vdW-DF-cx run on SnTi2Se6 (C2/m) finished: density of states within about 0.2 eV of the Fermi energy = 0.225 states/eV per atom
MACE-MPA-0 (machine-learned potential) run on silver indium ditelluride (AgInTe2) (P3m1), -0.8% biaxial strain in the (0001) plane finished: strain energy per atom = 0.856 meV/atom, mean biaxial stress (tension positive) = -0.494 GPa
PET-OMat-S (machine-learned potential) run on Ni7Pt2Fe2 (C2/m) finished: frequency of the lowest Γ-point optical mode (negative values denote imaginary frequencies) = 87.20 cm^-1
rVV10 run on thiourea (CH4N2S) (Pnma), +1.2% uniaxial strain along [001] finished: mean atomic volume = 11 Å^3/atom [measured: unstrained CH4N2S (Pnma): volume = 11.27 Å³/atom (diffraction)]
AM05 run on Ge3Si7 (Cm) (remark: doubtful: it includes the strain energy of another functional's geometry) finished: formation energy = 0.0 eV per atom
DFT-PBEsol run on SBN50 (BaSrNb4O12) (P2/m) finished: formation energy = -3.0 eV per atom
r2SCAN+rVV10 run on tungsten(VI) oxytetrabromide (WOBr4) (I4), -2.25% biaxial strain in the (001) plane finished: electron band mass = 0.95 m_e
DFT-HSE06 run on CuKSe (P6_3/mmc) (remark: doubtful: it includes the strain energy of another functional's geometry) finished: formation energy = -0.8 eV per atom